Crystal  Space group  Case  measured  Theory  Result
orthorhombic Hf3SnPb2O9  Cmmm, No. 65  cell parameters taken from Pb2SnTi3O9  -  HSE  theoretical minimum direct band gap 3.006 eV; median energy of optical excitations 7.566 eV
orthorhombic CBrN  Pmmn, No. 59  -  -  evGW@r²SCAN  theoretical minimum direct band gap 9.759 eV
monoclinic Lu2C3N6  C2/m, No. 12  -  -  RS-DDH  theoretical minimum direct band gap 4.430 eV
orthorhombic Hg2Zn3S4Te  Imm2, No. 44  biaxially strained by -1.6% in the (001) plane  -  HSE  theoretical minimum direct band gap 0.776 eV
monoclinic C28H22O2S4  P2_1/c, No. 14  at 1 gigapascals  -  rVV10  theoretical minimum direct band gap 1.216 eV
orthorhombic SrBa2Na3AsSb2  Amm2, No. 38  -  -  LDA  theoretical minimum direct band gap 0.717 eV
TeO2  C2/c  +3% shear strain between [100] and [010]  unstrained TeO2 (alpha-TeO2 (paratellurite), P41212): smallest direct gap 3.79 eV (powder, diffuse reflectance spectroscopy)  DD-r²SCANH  theoretical minimum direct band gap 5.580 eV
trigonal AuScP2Se6  P-31c, No. 163  -  -  r²SCAN-L  theoretical minimum direct band gap 1.224 eV
tetragonal Lu2Ba3Se6  I4/mmm, No. 139  -  -  HSE  theoretical minimum direct band gap 1.996 eV
monoclinic Nb13CuO33  C2/m, No. 12  biaxially strained by +1.5% in the (100) plane  -  AM05  theoretical minimum direct band gap 1.234 eV
RbLiGeF6  P312  +3% biaxial strain in the (11-20) plane, other dimensions held  -  PBEsol0  theoretical minimum direct band gap 9.246 eV; median energy of optical excitations 19.23 eV
C4S6  P21/c  -3% biaxial strain in the (010) plane, other dimensions held  -  rVV10  theoretical minimum direct band gap 1.473 eV
herzenbergite (SnS)  -  -  smallest direct gap 1.39 eV (alpha-SnS, orthorhombic Pnma, single crystal, 27 K, spectroscopic ellipsometry)  LC-ωPBE  theoretical minimum direct band gap 5.926 eV
tetragonal AlAgGeSe4  I-4, No. 82  -  -  HSE  theoretical minimum direct band gap 2.554 eV; hole effective mass (harmonic mean over directions) 1.093 m_e
orthorhombic ZnBa2S3  Pnma, No. 62  biaxially strained by -0.8% in the (001) plane  unstrained ZnBa2S3 (Pnma): band gap 3.18 eV (powder, optical absorption spectrum)  GW (G0W0 from r²SCAN)  theoretical minimum direct band gap 3.268 eV
orthorhombic In2Te3  Cmc2_1, No. 36  -  In2Te3 (F-43m): smallest direct gap 1.14 eV (298 K)  BEEF-vdW  theoretical minimum direct band gap 0.280 eV